Cd4Sn3 (R-3m, no. 166) | r2SCAN meta-GGA | computed energy gap 0.00 eV
Be2HfO4 (C222) | HSE06 hybrid DFT | computed energy gap 3.97 eV
KFeS2 (C2/c) | HSE06 hybrid DFT | computed energy gap 2.47 eV [measured: band gap = 0.35 eV]
CaPd3O4 (Pm-3n, no. 223) | r2SCAN meta-GGA | computed energy gap 0.00 eV [measured: band gap = 0.25 eV (cubic NaPt3O4-type, ceramic, transport measurements)]
SrGa6 (P4/mmm, no. 123) | r2SCAN meta-GGA | computed energy gap 0.00 eV
Cd2PCl (I-42d, no. 122) | DD-r2SCANH with spin-orbit coupling | computed energy gap 2.42 eV
NaPrS2 (P4/mmm) | HSE06 hybrid DFT (remark: 4f levels left out) | computed energy gap 1.13 eV
brenkite (Ca2(CO3)F2) | HSE06 hybrid DFT | computed energy gap 7.39 eV
Y3ScO6 (Ia-3, no. 206) | DD-r2SCANH with spin-orbit coupling | computed energy gap 6.43 eV
Hf4O5N2 (I4cm) | HSE06 hybrid DFT | computed energy gap 4.08 eV
Li2Ti3Pd2AuInAl2 (P3m1) | B3LYP | computed energy gap 0.00 eV
TlCuThTe3 (Cmcm) | r2SCAN+rVV10 | computed energy gap 1.36 eV
CaIr4Sn2Sb10 (P1, no. 1) | HSE06 hybrid DFT | computed energy gap 0.26 eV
NaBa2GaSe4 (Pnma, no. 62) | HSE06 hybrid DFT | computed energy gap 3.09 eV
DyScZn2Ga2 (P3m1, no. 156) | DFT (PBEsol) (remark: 4f levels left out) | computed energy gap 0.00 eV
ordered Cs0.5K0.5FeSiO4 (P2_1, no. 4) | r2SCAN+U+rVV10 | computed energy gap 3.33 eV
Sc2Si4O11 (C2/c, no. 15) | an optimally tuned hybrid | computed energy gap 8.50 eV
(NH4)2K10NaZn6RhF28 (P1, no. 1) | HSE06 hybrid DFT | computed energy gap 4.54 eV
ThFe2P2 (P3221) | HSE06 hybrid DFT | computed energy gap 0.00 eV
Na2(CO2)(C2O4) (C2/c, no. 15) | DFT (PBEsol) | computed energy gap 3.68 eV
BaCd4S5 (P-4m2, no. 115) | HSE06 hybrid DFT | computed energy gap 2.46 eV
NaTl3Cl4 (R3m, no. 160) | r2SCAN+rVV10 | computed energy gap 2.70 eV
AgGeSbO5 (Pna2_1, no. 33) | HSE06 hybrid DFT | computed energy gap 2.84 eV
CaMgAl4C4 (P-3m1) | HSE06 hybrid DFT | computed energy gap 1.66 eV